According to HISS+SOC, B1 BeO has a calculated electronic band gap of 11.70 eV. In experiments on BeO (wurtzite, P63mc), the band gap is 10.6 eV.
At the DFT (r2SCAN) level, NbBaSbO6 (Cm) shows a mean high-frequency relative permittivity of 3.686 and a n∞ (orientational average) of 1.920.
At the optPBE-vdW level, IrSF (P3m1) (at 4 gigapascals) shows a frequency of the lowest Γ-point optical mode (negative values denote imaginary frequencies) of 233.8 cm⁻¹.
According to hybrid DFT (HSE06), scheelite-type WBaO4 (+3% equibiaxial strain in (001), other strain components zero) has a calculated minimum direct band gap of 6.327 eV.